The point defect In_Si in ordered Ge0.5Si0.5O2 (space group Cmmm) (1-in-4 replacement) was studied in DFT (PBEsol) (remark: doubtful), where its ΔE_sub equals 6.2 eV.
The (11-20) surface of PdGa2Al2Ge (space group R3m) (4.3 Å film) was studied in DFT (PBE), where its work function φ equals 4.4 eV.
BaMn2Sb2 (space group I4/mmm) was studied in DFT (PBE) (remark: not the ground state), where its net magnetization equals 1.4 μ_B/atom.
Within DFT (PBEsol), the point defect Cl_O in rutile SnO2 (space group P42/mnm) (-0.8% biaxial strain in the (001) plane, 1/16 doping) is found to have a lattice parameter a of 4.735 Å, a lattice parameter c of 3.361 Å, a mean dopant–neighbour distance over the 3 closest atoms of 2.422 Å and a volume change per atom of 3.877 %.
Within DFT (LDA), a neutral Al interstitial in wurtzite AlAs (space group P63mc) (48-atom cell, As-rich) is found to have an energy of formation of 3.7 eV.
MgZn3O4 (space group P-4m2) was studied in r²SCAN+rVV10, where its calculated largest eigenvalue gap in the neighborhood of the Fermi level equals 1.665 eV and its calculated HOMO-LUMO gap equals 1.665 eV. As measured, Mg0.25Zn0.75O (alloy, wurtzite, P63mc) has a band gap of 3.8 eV (film, 300 K, optical absorption).
Within PBE+D3(BJ), the point defect V_Cu⁰ (site 1 of 2) in ordered CuGa0.5Al0.5S2 (space group I-4) ((001)-oriented, in-plane biaxial strain of +2.25%, supercell size 32 atoms) is found to have a largest on-site spin moment of 0.084 Bohr magnetons.
Within DFT (PBE), Ta3Al5 (space group P4/mmm) is found to have a lattice parameter a of 3.974 Å and a lattice parameter c of 8.325 Å.
Within DFT (PBEsol), ordered NaTa0.5Nb0.5O3 (space group R3) is found to have a bulk elastic modulus of 128 GPa.
zinc-blende Si0.5Ge0.5 was studied in HSE06@PBE, where its calculated largest eigenvalue gap in the neighborhood of the Fermi level equals 1.108 eV and its calculated HOMO-LUMO gap equals 1.108 eV. Experimentally, Si0.5Ge0.5 (alloy, amorphous) has an optical gap of 1.45 eV (film, hydrogenated a-Si,Ge:H, about 50 at.% Ge, glow discharge, Tauc plot).
Zn2Zr4NiPdIn2 (space group Amm2) was studied in SevenNet-l3i5 (machine-learned potential) (remark: doubtful: it relaxed to a cell whose proportions differ from the given one's by over 8%), where its elastic Debye temperature θD equals 213.0 K.
Within DFT (PBE), the point defect Ba_K in tetragonal perovskite KNbO3 (1-in-8 replacement) (remark: doubtful: it includes the strain energy of another functional's geometry) is found to have a ΔE_sub of -2.0 eV.
Within DFT (r2SCAN), TiO2-II(001) surface (film 9.8 angstroms in thickness) is found to have an E_vac − E_VBM of 7.3 eV. In the lab, TiO2 (P42/mnm) shows an ionisation energy of 7.57 eV (single crystal, (001) face, UPS work function plus XPS valence-band edge).
ordered Ge0.25Si0.75(11-20) surface (space group R3m) (11.6 Å thick hydrogen-passivated film) was studied in HSE06@PBE, where its calculated minimum direct energy gap equals 1.553 eV.
Within DFT (PBEsol), Th3Ge2 (space group P4/mbm) is found to have a density of electronic states g(E) within roughly 0.2 eV on either side of the Fermi level of 0.835 states/eV per atom.
Within DFT (PBE), ordered In0.5Ga0.5N(010) surface (space group Cm) (film 8.5 angstroms in thickness) is found to have a ⟨dNN⟩ of 1.983 Å, a distance between the top and bottom atomic planes of the slab of 7.119 Å and a shortest nearest-neighbor distance of 1.867 Å.